crystal & symmetry & case & theory & remark & result & experimental value \\
\hline
Ga₂CS & R3m, rhombohedral & -1% uniaxial strain along [0001] & HSE06@PBE & - & calculated smallest direct gap 2.075 eV & - \\
Pt₂Sb (platinum antimonide) & P4/nmm, tetragonal & - & TPSS & doubtful: it includes the strain energy of another functional's geometry & energy of formation -0.19 eV/atom & - \\
intermetallic WOs₂Al & Fm3̄m, cubic & - & r2SCAN meta-GGA & - & volume 14.3 Å³/atom & - \\
intermetallic Rh₂CdSn & Fm3̄m, cubic & at 5 GPa & DFT (PBEsol) & - & volume 15.7 Å³/atom & - \\
ordered Mg₀.₆Zn₀.₄O & C2/m, monoclinic & -1.6% biaxial strain in the (001) plane & PBE+D4 & - & volume 9.6 Å³/atom & - \\
intermetallic NbMo₂ & P3̄m1, trigonal & - & PET-OMat-S (machine-learned potential) & - & volume 16.5 Å³/atom & - \\
ScB₄As₅ & R3m, rhombohedral & - & r2SCAN meta-GGA & - & density of states within about 0.2 eV of the Fermi level 0.345 states/eV per atom & - \\
Hf₂VSe₆ (hafnium vanadium selenide) & - & sheet, -2.4% biaxial strain in its plane & DFT (PBEsol) & - & density of states within about 0.2 eV of the Fermi level 0.495 states/eV per atom; spin polarisation near the Fermi level 60.71 %; largest spin moment on one atom 1.001 μB; energy relative to the unstrained cell 11.31 meV/atom; mean in-plane stress, positive in tension -2.036 N/m & - \\
ilmenite-type LiNbO₃ & R3̄, rhombohedral & -1.2% biaxial strain in the (10-10) plane & PET-OMAD-S (machine-learned potential) & - & volume 10.9 Å³/atom & unstrained LiNbO3 (R-3): volume 11.26 Å³/atom (diffraction) \\
CaCdGeP₂ & P6₃mc, hexagonal & - & SevenNet-l3i5 (machine-learned potential) & - & shear modulus (Hill average) 13.87 GPa; Young's modulus (Hill average) 37.37 GPa; elastic constant C11 60.25 GPa; elastic constant C12 30.52 GPa; elastic constant C13 26.33 GPa; elastic constant C33 80.75 GPa & - \\
BN & P6̄m2, hexagonal & +3% biaxial strain in the (0001) plane & GLLB-SC & doubtful & hole mass (harmonic mean over directions) 1.597 m_e & - \\
InTe & P63/mmc & -3.6% biaxial strain in the (0001) plane, other dimensions held & PBE+D3(BJ) & without LO-TO splitting & top optical phonon 216 cm-1 & - \\
WTaSe₄ (tungsten tantalum selenide) & P3̄m1, trigonal & on the lattice of WTaS4 & rVV10 & - & density of states within about 0.4 eV of the Fermi level 0.377 states/eV per atom; shear modulus (Hill average) 49.13 GPa; Young's modulus (Hill average) 127.2 GPa; elastic constant C11 219.2 GPa; elastic constant C12 73.19 GPa; elastic constant C13 48.63 GPa & - \\
SrAlSiH & P3m1 & on the lattice of SrAlGeH & r2SCAN meta-GGA & - & calculated band gap 0.88 eV & unstrained SrAlSiH (P3m1): optical gap 0.63 eV (at an unstated temperature, by optical absorption) \\
IrAsI & - & sheet, +3% biaxial strain in its plane & WC & - & density of states within about 0.2 eV of the Fermi level 0.810 states/eV per atom & - \\
ordered In₀.₇₅Ga₀.₂₅P & R3m, rhombohedral & +3% uniaxial strain along [0001] & GFN1-xTB (tight binding) & - & energy relative to the unstrained cell 6.959 meV/atom; uniaxial stress, positive in tension 2.980 GPa & - \\
Cs₂MnTe₂ (cesium manganese telluride) & Ibam, orthorhombic & -1.5% uniaxial strain along [010] & DFT (PBEsol) & - & largest spin moment on one atom 4.072 μB; energy relative to the unstrained cell 0.943 meV/atom; uniaxial stress, positive in tension -0.415 GPa & - \\
AlB2-type LuB₂ & - & -1.5% biaxial strain in the (0001) plane & r2SCAN meta-GGA & - & density of states within about 0.2 eV of the Fermi level 0.270 states/eV per atom; mean Fermi velocity 7.243 10⁵ m/s; energy relative to the unstrained cell 8.166 meV/atom; mean in-plane stress, positive in tension -7.356 GPa & - \\
NbSiC₂ & P6₃mc, hexagonal & - & SevenNet-0 (machine-learned potential) & - & lowest optical phonon at the zone centre (negative if imaginary) 70.13 cm⁻¹ & - \\
Pt₃Pd₃GeSi₂ & P6̄2m, hexagonal & +3.6% biaxial strain in the (0001) plane & PET-OMat-S (machine-learned potential) & - & energy relative to the unstrained cell 17.30 meV/atom; mean in-plane stress, positive in tension 4.008 GPa & - \\
VSn₃S₆Se₂ & P2/m, monoclinic & -1.6% biaxial strain in the (001) plane & PBE+D3(BJ) & - & lattice constant a 6.291 Å; lattice constant b 3.524 Å; lattice constant c 11.74 Å; density 4.834 g/cm³; mean distance to the nearest neighbour 2.509 Å; shortest distance from V to its first shell of neighbours 2.411 Å & - \\
WVS₄ (tungsten vanadium sulfide) & R3m, rhombohedral & on the lattice of WMoS4 & DFT (PBE) & - & density of states within about 0.2 eV of the Fermi level 0.260 states/eV per atom; spin polarisation near the Fermi level -44.62 %; largest spin moment on one atom 0.964 μB & - \\
SiO2 & Imma & +0.8% biaxial strain in the (100) plane & DFT (PBE) & doubtful & hole mass (harmonic mean over directions) 1.880 m_e & - \\
Al₂SbBi & P4mm, tetragonal & - & PET-OMat-S (machine-learned potential) & doubtful: it includes the strain energy of another functional's geometry & energy of formation 0.07 eV/atom & - \\